LaMn2Ni3 (P6/mmm, No. 191)
functional: r2SCAN meta-GGA
density: 7.52 g/cm³
energy above competing phases: 39 meV/atom
cohesive energy: 4.30 eV/atom
states at Fermi level: 0.50 per eV per atom

Cs2PbSnI6 (Fm-3m, No. 225), start: HSE06
functional: GW (G₀W₀@HSE06)
calculated band gap: 1.68 eV
observed: Cs2PbSnI6 (alloy, Pnma): band gap 1.35 eV (film, optical absorption onset)

Li5MgPbBi (R3m, No. 160)
functional: HSE06 hybrid DFT
volume: 19.4 Å³ per atom

Li10CrSi3O14 (P1, No. 1)
functional: HSE06 hybrid DFT
calculated band gap: 2.07 eV

Cs2S2 (Immm)
functional: r2SCAN meta-GGA
density: 3.18 g/cm³
energy above competing phases: -53 meV/atom
cohesive energy: 2.95 eV/atom
observed: density 3.83 g/cm³

Mo2MnBe3 (P63/mmc, No. 194)
functional: r2SCAN meta-GGA
formation energy: -0.16 eV per atom

Cs4Br2ClF (I4/mmm, No. 139)
functional: HSE06 hybrid DFT
calculated band gap: 5.90 eV

TlCu3Te2 (C2/m, No. 12)
functional: HSE06 hybrid DFT
calculated band gap: 0.41 eV

CdZnS2 (Pmc21)
functional: r2SCAN+rVV10
formation energy: -0.87 eV per atom

Cr8O11 (P2, No. 3)
functional: r2SCAN+U
largest atomic moment: 2.52 μB
magnetisation: 0.00 T
lead of parallel spins over the best other order: -76 meV per magnetic atom

BaRh2AsP (P4/nmm, No. 129)
functional: r2SCAN meta-GGA
volume: 20.6 Å³ per atom

NaTc2Te2I (Imm2, No. 44)
functional: r2SCAN+rVV10
volume: 34.7 Å³ per atom

Os2VAl (P4/mmm, No. 123)
functional: r2SCAN meta-GGA
shear modulus: 159 GPa
Young's modulus: 402 GPa

AlU3O6(OH)6 (R-3)
functional: r2SCAN+U
density: 5.97 g/cm³
energy above competing phases: 40 meV/atom

HfZr2O6 (C2/c, No. 15)
functional: HSE06 hybrid DFT
calculated band gap: 5.87 eV

NiAs-type titanium monotelluride, no spin
functional: r2SCAN meta-GGA
density: 6.83 g/cm³
cohesive energy: 4.16 eV/atom
states at Fermi level: 0.81 per eV per atom

(Se8)(SCl2)2 (P1, No. 1)
functional: r2SCAN+rVV10
volume: 28.3 Å³ per atom

Na2Mg3C9Cl8 (P-3m1, No. 164)
functional: r2SCAN+rVV10
calculated least direct gap: 0.07 eV

KTaTe3 (P63/mmc)
functional: r2SCAN meta-GGA
density: 5.78 g/cm³
cohesive energy: 3.79 eV/atom
states at Fermi level: 0.37 per eV per atom

AgOCN (silver cyanate) (P21/m, No. 11)
functional: r2SCAN+rVV10
magnetic moment: 0.00 μB per atom

Ba3Fe4MoO12 (C2, No. 5)
functional: r2SCAN+U
largest atomic moment: 3.65 μB
magnetisation: 0.00 T
lead of parallel spins over the best other order: -316 meV per magnetic atom

Ta3NbOs4Ga2 (R-3m, No. 166)
functional: r2SCAN meta-GGA
bulk modulus: 265 GPa

CaYAs (Pnma, No. 62), no spin
functional: DFT (PBE)
formation energy: -0.85 eV per atom

Cs2S2O7 (Imm2)
functional: r2SCAN meta-GGA
magnetic moment: 0.00 μB per atom